Q: What does r²SCAN give for perovskite GdNiO3(010) surface (Pnma)?
A: The surface energy is 1.83 J/m².

Task: estimate the r²SCAN result for the (110) facet of HfZrTc2 intermetallic (Fm-3m) (remark: on (110), O next to Hf, Tc and Zr, H to Hf and Tc).
Answer: energy of H2O's fragments side by side in r2SCAN -3.08 eV

Task: estimate the HSE06 result for calcium lead sulfide (Ca3PbS4) (R-3m).
Answer: calculated band gap 2.99 eV

Task: estimate the HSE06 result for ZrCuSiAs-type LaZnAsO (P4/nmm).
Answer: calculated least direct gap 1.31 eV and calculated band gap with spin-orbit coupling 1.19 eV
Experiment gives it a band gap of 1.5 eV (tetragonal ZrCuSiAs-type, quoted from earlier work).

Q: What does HSE06, as a correction to r2SCAN+rVV10 give for the (21-34) surface of In3AlO6 (R-3)?
A: The ionisation energy by HSE06 is 7.01 eV and the electron affinity by HSE06 at the most stable face is 3.62 eV.

Task: estimate the learned potential, on a structure that it relaxed and DFT didn't result for the (110) facet of Zr5Co4Ni intermetallic (P4/mmm) (slab: large).
Answer: adsorption energy of O by a learned potential, on a structure that it relaxed and DFT didn't -2.64 eV

Q: What does r²SCAN give for niobium silicide (NbSi) (Pnma)?
A: The energy of formation is -0.59 eV per atom.

Q: What does r2SCAN+rVV10 give for NbSe2 (C2/m)?
A: The net moment is 0.00 μB per atom.